DFT results

Compound & Space group & Case & Functional & Remark & Calculated minimum direct band gap [eV] & experiment \\
\hline
Ba$_2$CaSn$_3$O$_9$ & P$\bar{3}$m1 & in the unit cell of Ba$_2$CaTi$_3$O$_9$ & HSE06 hybrid DFT & - & 4.672 & - \\
MgZnO2 & R-3m & - & PBEsol+D3(BJ) & - & 2.666 & MgZnO2 (alloy, P63mc): band gap = 4.5 eV (film) \\
Mo2Se3Te & P3m1 & -2% biaxial strain in the (0001) plane & GW (G0W0 from PBE) & doubtful & 1.297 & Mo2Se3Te (alloy, P63/mmc): optical gap = 1.42 eV (1 layer, photoluminescence peak) \\
alpha-GeSe & - & -2% biaxial strain parallel to (100) & HSE06@PBE & - & 1.155 & unstrained GeSe (orthorhombic layered, Pnma): smallest direct gap = 1.21 eV (300 K, photoreflectance) \\
Al$_2$PSb & R3m & - & GW (G0W0 from PBE) & - & 1.241 & - \\
Cu2WS2Se2 & - & sheet, -1.6% biaxial strain in its plane & HSEsol & - & 2.555 & - \\
ZrTiP₂Cl₂ & - & isolated sheet, +2% biaxial strain in its plane & r2SCAN meta-GGA & - & 0.501 & - \\
Al$_2$TaNbO$_8$ & Pnc2 & under biaxial strain of +1.5% in the (100) plane, other dimensions fixed & r2SCAN meta-GGA & - & 3.437 & - \\
H$_3$OCl & - & two-dimensional crystal & HSE06 hybrid DFT & - & 7.325 & - \\
TeSe & C2 & ordered, space group C2, 100% unlike pairs & HSEsol & - & 0.563 & Se0.5Te0.5 (alloy, P3121): optical gap = 0.75 eV (approximate, nominal composition, optical absorption) \\
Be$_3$HgO$_4$ & Amm2 & - & GGA-PBE & - & 1.222 & - \\
Zn$_4$AlVO$_8$ & P2/m & - & DFT-LDA & - & 0.555 & - \\
Cd5S2Se2Te & I-4m2 & -4.5% uniaxial strain along [001] & GGA-PBEsol & - & 0.544 & - \\
monoclinic AlNbO$_4$ & - & +3.6% shear deformation between [001] and [010] & GGA-PBEsol & - & 3.909 & - \\
PtH$_4$ & I4$_1$md & under biaxial strain of +2% in the (001) plane, other dimensions fixed & GGA-PBEsol & - & 2.794 & - \\
WSeTe & - & sheet, +1.2% biaxial strain in its plane & r2SCAN+rVV10 & - & 1.266 & - \\
ZrSiO$_4$ & I4$_1$/amd & - & HSE06@PBE & - & 7.157 & - \\
OsSe$_2$ & Pnnm & in the unit cell of FeSe$_2$ & B3LYP & - & 2.284 & - \\
Hf$_3$ZrO$_8$ & I$\bar{4}$2m & -2.4% biaxial strain parallel to (100) & GGA-PBE & - & 4.324 & - \\
LiCuO & C2/c & at 2.5 GPa & HSE06 hybrid DFT & - & 1.388 & - \\
Zr$_2$Fe$_2$AsI & R3m & P = 2.5 GPa & GGA-PBE & - & 0.694 & - \\
Cs$_2$PbO$_3$ & Cmcm & - & SCAN & - & 1.965 & - \\
wurtzite AlN & P6$_3$mc & +1% uniaxial strain parallel to [0001] & HSE06@PBE & - & 5.536 & unstrained AlN (2H, P63mc): band gap = 6.2 eV (300 K) \\
HfZrO$_4$ & P2$_1$2$_1$2 & - & HSE06@PBE & - & 6.377 & - \\
Al2B4N5Sb & Amm2 & - & HSE06@PBE & - & 1.320 & - \\
BaSrHf2O6 & P4/mmm & -1% biaxial strain in the (001) plane & HSE06@PBE & - & 5.652 & - \\
WMo$_3$O$_{12}$ & Pm & -1.2% biaxial strain parallel to (001) & rVV10 & - & 2.152 & - \\
HfZr$_3$O$_8$ & P$\bar{4}$m2 & under biaxial strain of -4.5% in the (001) plane, other dimensions fixed & GGA-PBE & - & 4.405 & - \\
SiO2 & P6422 & - & HSE06@PBE & - & 7.821 & SiO2 (P42/mnm): optical gap = 8.75 eV (single crystal, 290 K, optical absorption threshold) \\
ZrPdS$_4$ & P2/m & - & GW (G0W0 from PBE) & - & 1.073 & - \\
W2Mo2S3Te5 & Pm & +1.5% uniaxial strain along [100] & HSE06@PBE & - & 1.288 & - \\
ScGaO$_3$ & R32 & - & TPSS & - & 4.138 & - \\